* Rh3Ir (space group Pm-3m), +3% [001] uniaxial strain: GAM (remark: without LO-TO splitting) highest zone-center phonon frequency 237 cm⁻¹
* Ag2CdSnBr6 (space group R3): PBEsol (remark: without LO-TO splitting) highest zone-center phonon frequency 152 cm⁻¹
* Ta5Si (space group R-3m): PBEsol (remark: doubtful: the cells may differ in a second way, such as a distortion that only some of them made, so their differences needn't come from the stated change; without LO-TO splitting) highest zone-center phonon frequency 483 cm⁻¹
* L12 NbRu3: HSE06 (remark: without LO-TO splitting) highest zone-center phonon frequency 203 cm⁻¹
* In2Au2Sn (space group P-3m1): PBEsol (remark: without LO-TO splitting) highest zone-center phonon frequency 134 cm⁻¹
* Mn3Ga (space group Fm-3m): HSE06 (remark: not the ground state; without LO-TO splitting) highest zone-center phonon frequency 225 cm⁻¹
* NS2O (space group P-1), at 6 GPa: HSE06+D3(BJ) (remark: without LO-TO splitting) highest zone-center phonon frequency 1248 cm⁻¹
* CaMgPt2Al (space group I-4m2): PET-OMAD-S (machine-learned potential) (remark: without LO-TO splitting) highest zone-center phonon frequency 334 cm⁻¹
* MgScZr (space group P3m1): r2SCAN (remark: without LO-TO splitting) highest zone-center phonon frequency 231 cm⁻¹
* Ti4Ni4In2SbAs (space group I-4): r2SCAN (remark: without LO-TO splitting) highest zone-center phonon frequency 287 cm⁻¹
* LuCuSe2 (space group R-3m): optPBE-vdW (remark: without LO-TO splitting) highest zone-center phonon frequency 297 cm⁻¹
* Si3C (space group P-3m1), +3% [11-20] uniaxial strain: HSE12s (remark: without LO-TO splitting) highest zone-center phonon frequency 783 cm⁻¹
* TiRh2In (space group Fm-3m), using the MgRh2In cell parameters: LDA (remark: without LO-TO splitting) highest zone-center phonon frequency 206 cm⁻¹
* TiPdB (space group P-3m1): PBEsol (remark: without LO-TO splitting) highest zone-center phonon frequency 1025 cm⁻¹
* AgCuAl2Se4 (space group I-42m): PBEsol (remark: without LO-TO splitting) highest zone-center phonon frequency 378 cm⁻¹
* CuAgZn2 (space group Fm-3m): N12 (remark: without LO-TO splitting) highest zone-center phonon frequency 175 cm⁻¹
* Ru7Cu (space group Fm-3m): PET-OMat-S (machine-learned potential) (remark: without LO-TO splitting) highest zone-center phonon frequency 212 cm⁻¹
* BaAl2PtAu (space group I4mm): PBEsol (remark: without LO-TO splitting) highest zone-center phonon frequency 283 cm⁻¹
* HgO (space group R3m), using the CdO cell parameters: r2SCAN (remark: without LO-TO splitting) highest zone-center phonon frequency 396 cm⁻¹
* Hg6S3SeTe2 (space group P3m1): PBEsol (remark: without LO-TO splitting) highest zone-center phonon frequency 267 cm⁻¹
* K2Li2SSe (space group P4mm): PBEsol (remark: without LO-TO splitting) highest zone-center phonon frequency 389 cm⁻¹
* W3MoS3Se5 (space group P3m1), at 4.5 GPa: HSE06+D3(BJ) (remark: without LO-TO splitting) highest zone-center phonon frequency 457 cm⁻¹
* MgHg2Se3 (space group P63mc): PET-MAD-S 1.6 (machine-learned potential) (remark: without LO-TO splitting) highest zone-center phonon frequency 299 cm⁻¹
* SrMoO4 (space group R-3m): N12 (remark: without LO-TO splitting) highest zone-center phonon frequency 795 cm⁻¹ [observed: SrMoO4 (I41/a): highest zone-centre phonon = 888 cm⁻¹ (spontaneous Raman)]
* CdHg3S3Se (space group R3m): PET-OMAD-S (machine-learned potential) (remark: without LO-TO splitting) highest zone-center phonon frequency 279 cm⁻¹
* Ag3NbSe2Te2 (space group Cmm2): PBEsol (remark: without LO-TO splitting) highest zone-center phonon frequency 284 cm⁻¹
* Sc4Te3 (space group R-3m), using the Sc4Se3 cell parameters: r2SCAN+rVV10 (remark: without LO-TO splitting) highest zone-center phonon frequency 321 cm⁻¹
* Sr2ZnO3 (space group Immm): r2SCAN (remark: without LO-TO splitting) highest zone-center phonon frequency 457 cm⁻¹
* LaBr2 (space group R3m), -1.2% biaxial strain in the (0001) plane: HSE06+D3(BJ) (remark: without LO-TO splitting) highest zone-center phonon frequency 198 cm⁻¹
* HfTa3CN3 (space group Pm-3m): PET-OMAD-S (machine-learned potential) (remark: without LO-TO splitting) highest zone-center phonon frequency 588 cm⁻¹
* LaRu2GeP (space group I4mm), under biaxial strain of +1% in the (001) plane: PBEsol (remark: without LO-TO splitting) highest zone-center phonon frequency 356 cm⁻¹
* Ag6AsPS8 (space group Pm), -1.6% [100] uniaxial strain: PBEsol (remark: without LO-TO splitting) highest zone-center phonon frequency 502 cm⁻¹